When tetragonal Hf2Ga (I4/mmm) is calculated with PET-OMAD-S (machine-learned potential), the mean atomic volume is 19.4 Å3/atom. In experiments on Hf2Ga (I4/mcm), the volume is 19.74 Å³/atom (diffraction).

When orthorhombic Ca2SnO4 (dicalcium stannate) (Pbam) ((001) in-plane biaxial strain of -3%) is calculated with HSE06, the mean atomic volume is 12.5 Å3/atom. In experiments on unstrained Ca2SnO4 (Pbam), the volume is 13.02 Å³/atom (diffraction).

When orthorhombic AlBN2 (Pmn21) is calculated with PET-OMAD-S (machine-learned potential), the mean atomic volume is 8.0 Å3/atom.

When orthorhombic Zr2CdN (Cmcm) is calculated with PET-OMat-S (machine-learned potential), the mean atomic volume is 17.2 Å3/atom.